Simulation summary

TASK gives tetragonal Sr₂HfSnS₆ (P4mm) a mean density of states in a window of roughly ±0.2 eV centred on EF of 0.084 states/eV per atom. HSE06+D3(BJ) predicts that trigonal ordered NbWS₂.₅Se₁.₅ (P3m1) (under 3 GPa pressure) has a theoretical electronic band gap of 0.00 eV. GGA-PBEsol gives orthorhombic Hf₂ZrVN₄ (Pmmm) (remark: doubtful: the run may have ended in a false, metastable or unconverged electronic or spin state) a bulk modulus B0 of 281 GPa. When SiO2 (P42/mnm) is measured, the optical gap is 8.75 eV (single crystal, 290 K, optical absorption threshold). B3LYP predicts that monoclinic SiO₂ (C2/m) has a theoretical direct gap Eg,dir of 8.346 eV. r²SCAN gives rhombohedral CuIn₂Bi (R3m) a mean density of states in a window of roughly ±0.2 eV centred on EF of 0.426 states/eV per atom and a ⟨vF⟩ of 9.088 10⁵ m/s. PET-OMat-S (machine-learned potential) predicts that trigonal CCrMo (P3m1) has a volume per atom of 11.3 Å³ per atom. r²SCAN gives triclinic ordered FeSi₄As₁.₅P₂.₅ (P1) (ordered P1 structure with 47% unlike-atom pairs) a volume per atom of 16.6 Å³ per atom. r²SCAN predicts that orthorhombic TiRuSi (Pnma) has a d_max from Ru to its first coordination shell of 2.408 Å. HSE06 predicts that cubic Rb₂LiNF₆ (Fm-3m) has a theoretical direct gap Eg,dir of 4.345 eV. r²SCAN predicts that tetragonal Na₂NiH₄ (I4/mmm) has a theoretical electronic band gap of 0.00 eV. WC predicts that tetragonal Pt₃Ni (P4/mmm) has a net spin moment of 0.33 μ_B/atom. MS2 predicts that PbSb3 (R-3m) has a mean density of states in a window of roughly ±0.2 eV centred on EF of 0.287 states/eV per atom. r²SCAN gives HfZr (P-6m2) (+2% biaxial strain in the (0001) plane) a volume per atom of 23.5 Å³ per atom. HSE06+BSE gives cubic KYbBr₃ (Pm-3m) (+1.5% equibiaxial strain in (111), other strain components zero) a BSE refractive index at 589 nm of 1.868. MS-PBEl predicts that tetragonal Zr₂VNiGe₂ (P-4m2) has a net spin moment of 0.25 μ_B/atom. BLYP predicts that hexagonal Na₃Ba₃Sb₂Bi (P-62m) has an electron effective mass of 0.11 mₑ. r²SCAN gives Zr₂GeC MAX phase (P6₃/mmc) (biaxial ε∥ = +2.25%, (0001) plane) a mean density of states in a window of roughly ±0.2 eV centred on EF of 0.398 states/eV per atom, an energy difference ΔE with respect to the unstrained lattice of 13.86 meV per atom and an average of the two in-plane principal stresses (tension taken as positive) of 5.785 GPa. HSE06 predicts that trigonal Hf₂Ti₂Cu₃ (P3m1) has a theoretical electronic band gap of 0.00 eV. GGA-PBEsol predicts that rock-salt CuO has a bulk modulus B0 of 208 GPa. r²SCAN gives La4Ni8AgAuSb6 (I-42m) an a-axis lattice constant of 6.279 Å, a lattice parameter c of 20.03 Å, a mass per unit volume of 8.667 g/cm^3 and a mean nearest-neighbour distance of 2.670 Å. RS-DDH predicts that monoclinic C₆H₆INO (P2₁) (under 1 GPa pressure) has a theoretical direct gap Eg,dir of 5.703 eV. GGA-PBEsol gives cubic WCo₇ (Fm-3m) an enthalpy of formation of 0.06 eV atom⁻¹. Experimentally, unstrained CaMoO4 (I41/a) has a band gap of 4.76 eV (single crystal, optical absorption edge). HSE06 gives powellite (CaMoO₄) (biaxial ε∥ = +1.6%, (100) plane) a theoretical electronic band gap of 5.03 eV. HSE06 predicts that rhombohedral ordered Hf₀.₈Ti₀.₂C (R-3m) has a volume per atom of 12.0 Å³ per atom.